With DFT (r2SCAN), we obtain for Co2Pd (P-6m2) a density of electronic states g(E) within roughly 0.4 eV on either side of the Fermi level of 1.076 states/eV per atom, a spin polarization near EF of -41.52 % and a largest atomic spin magnetic moment of 2.087 μB.
Calculations on a sheet of InGa2Se2S (Cm) (2 layers) with PBE0@PBE (remark: doubtful) yield a conduction band minimum below the vacuum level of 3.5 eV.
With MACE-MPA-0 (machine-learned potential), we obtain for the (010) surface of CdHg2Zn3Se6 (Cm) (12.7 Å film) a specific surface energy of 0.2 J/m2.
With DFT (r2SCAN), we obtain for the (101) surface of ThCr2Si2-type BaRh2As2 (I4/mmm) (7.7 Å film) a specific surface energy of 0.8 J/m2.
Calculations on KNaH2Se2 (Pm) with DFT (PBE) yield an atomic volume of 24 A^3/atom.
Calculations on a slab model of the (10-11) surface of Ni3S2 (nickel subsulfide) (about 8 Å thick, with Cr for the outermost Ni) with DFT (LDA) yield a density of electronic states g(E) within roughly 0.2 eV on either side of the Fermi level of 0.609 states/eV per atom, a spin polarization near EF of 12.60 % and a largest atomic spin magnetic moment of 2.844 μB.
Calculations on W6C5 (C2/m) with PET-OMat-S (machine-learned potential) yield a bulk elastic modulus of 349 GPa.
With Tersoff (force field), we obtain for α-germanium an atomic volume of 23 A^3/atom. As measured, Ge (Fd-3m) has a volume of 22.64 Å³/atom (298 K, diffraction).
Calculations on a sheet of MnPtS4 (P2/m) (1 layer) with rev-vdW-DF2 yield an ionization potential of 6.3 eV.
With SCAN, we obtain for Co6Ni2Si3Ge (Pm) a density of electronic states g(E) within roughly 0.4 eV on either side of the Fermi level of 0.499 states/eV per atom, a spin polarization near EF of -19.63 % and a largest atomic spin magnetic moment of 1.206 μB.
Calculations on Zr2Ir (I4/mcm) with DFT (PBEsol) yield a density of electronic states g(E) within roughly 0.2 eV on either side of the Fermi level of 1.191 states/eV per atom.
With WC, we obtain for the (110) surface of TiNbC2 (P4/mmm) (11.0 Å film) (remark: doubtful: it includes the strain energy of another functional's geometry) a specific surface energy of 1.7 J/m2.
Calculations on BaSrZrTiO6 (Pmm2) with rigid-ion Morse (force field) (remark: doubtful) yield an atomic volume of 13 A^3/atom.
Calculations on the (11-20) surface of ordered PbS0.5Se0.5 (P3m1) (4.2 Å film) with optB88-vdW yield an ionization potential of 4.9 eV.
Calculations on a neutral H interstitial in ordered Sn0.75Si0.25C (P-43m) (32-atom cell, from the pure elements) with MACE-MPA-0 (machine-learned potential) yield an E_form of 0.7 eV.
Calculations on the (001) surface of MnTe2 (manganese ditelluride) (Fd-3m) (10.9 Å film) with DFT (PBE) yield a spin polarization near EF of 45.56 % and a largest atomic spin magnetic moment of 3.305 μB.